With hybrid DFT (HSE06), we obtain for rhombohedral La$_2$MgO$_6$Si (R-3) a computed direct band gap of 5.76 eV, a computed band gap with SOC of 5.58 eV, a D$_{calc}$ of 6.43 g/cc and a decomposition energy (negative if stable) of 60 meV atom⁻¹.

Calculations on orthorhombic tellurium dioxide (TeO$_2$) (Fdd2) with HSE06+D3 yield a computed direct band gap of 5.30 eV, a computed band gap with SOC of 4.34 eV, a D$_{calc}$ of 5.83 g/cc and a decomposition energy (negative if stable) of 31 meV atom⁻¹. As measured, TeO2 (P41212) has a density of 5.75 g/cm³. As measured, TeO2 (alpha-TeO2 (paratellurite), P41212) has a smallest direct gap of 3.79 eV (powder, diffuse reflectance spectroscopy). As measured, TeO2 (α, P41212) has an optical gap of 3.75 eV.